How well do first-principles methods describe YCrO4 (I41/amd)?

Lattice constant a. Calculations give 7.087 Å with PBEsol, 7.048 Å with HSEsol, 7.112 Å with HSE06, 7.173 Å with PBE, 7.234 Å with revPBE, 7.164 Å with LAK, 7.243 Å with vdW-DF2, 7.121 Å with vdW-DF-cx, 7.151 Å with revTPSS, 7.11 Å with PBE0, 7.097 Å with r²SCANh, 7.128 Å with r2SCAN, 7.124 Å with rev-vdW-DF2 and 7.011 Å with LDA. In the lab it is 7.089 Å (zircon, 300 K, powder XRD) and 7.112 Å (diffraction).

Highest zone-center phonon (calculated without LO-TO splitting). Calculations give 895 cm⁻¹ with r²SCAN+U. Experiment gives 863.1 cm⁻¹ (powder, Raman) and 863 cm⁻¹ (by Raman scattering, on a powder).

Bulk modulus. Calculations give 131 GPa with r²SCAN+U, Reuss's bound at 300 K, 144 GPa with HSEsol, 137 GPa with PBEsol, 135 GPa with PBE0, 124 GPa with PBE, 114 GPa with revPBE, 111 GPa with RPBE, 150 GPa with LDA, 129 GPa with revTPSS, 144 GPa with r²SCAN0, 134 GPa with HSE06, 123 GPa with PBE+U, 119 GPa with BEEF-vdW and 110 GPa with revPBE, Reuss's bound, as under hydrostatic pressure. Experiment gives 136 GPa (zircon, powder, 300 K, high-pressure XRD).

Curie temperature. Calculations give 42 K with r²SCAN+U fit to orders, Monte Carlo. Experiment gives 9.2 K (by magnetic susceptibility).

Volume. Calculations give 13.07 Å³/atom with PBEsol, at 300 K with vibrations, on the crystal relaxed again in that, 13.45 Å³/atom with PBE, 13.17 Å³/atom with r2SCAN, 13.2 Å³/atom with MS2, 12.59 Å³/atom with LDA, 13.47 Å³/atom with LAK, 13.09 Å³/atom with PBE0, 13.1 Å³/atom with SCAN, 12.97 Å³/atom with PBEsol, 13.31 Å³/atom with revTPSS, 13.99 Å³/atom with vdW-DF2, 13.1 Å³/atom with HSE06, 13.07 Å³/atom with r²SCAN+D4 and 12.93 Å³/atom with r²SCAN0. Measurements give 13.17 Å³/atom (diffraction).

Lattice constant c. Calculations give 6.238 Å with vdW-DF-cx, 6.401 Å with vdW-DF2, 6.205 Å with r²SCAN0, 6.216 Å with HSE06, 6.228 Å with SCAN, 6.245 Å with r2SCAN, 6.297 Å with LAK, 6.273 Å with PBE, 6.216 Å with PBE0, 6.233 Å with r²SCAN+rVV10, 6.199 Å with PBEsol, 6.226 Å with MS2, 6.245 Å with revTPSS and 6.145 Å with LDA. In the lab it is 6.251 Å (diffraction) and 6.281 Å (zircon, 300 K, powder XRD).